Ta2WMo2 (space group Fmmm), +1.6% uniaxial strain along [001] by PET-OMAD-S (machine-learned potential) -> mean atomic volume 16.3 Å3/atom
forsterite (Mg2SiO4) (space group Pnma), at 2.5 GPa by rigid-ion Morse (force field) -> mean atomic volume 10.4 Å3/atom; vs observed: Mg2SiO4 (Pnma) at ambient pressure: volume = 10.33 Å³/atom (298 K, diffraction)
CdZn4S5 (space group R3m) by Stillinger-Weber (force field) -> mean atomic volume 20.7 Å3/atom
CoNi3Sn4 (space group R3) by PET-OMat-S (machine-learned potential) -> mean atomic volume 16.3 Å3/atom
WHf2SnS8 (space group C2/m) by PBE -> mean atomic volume 23.3 Å3/atom
Ba2ZrTiO6 (space group Fm-3m), under uniaxial strain of -0.5% in the [111] direction by CHGNet 0.3.0 (machine-learned potential) -> mean atomic volume 14.2 Å3/atom
MgCo6Ge6 (space group P6/mmm), -0.5% isotropic strain within the (10-10) plane by SevenNet-l3i5 (machine-learned potential) -> mean atomic volume 13.1 Å3/atom; vs observed: unstrained MgCo6Ge6 (P6/mmm): volume = 13.27 Å³/atom (diffraction)
Al2NP (space group P3m1) by LDA -> mean atomic volume 14.7 Å3/atom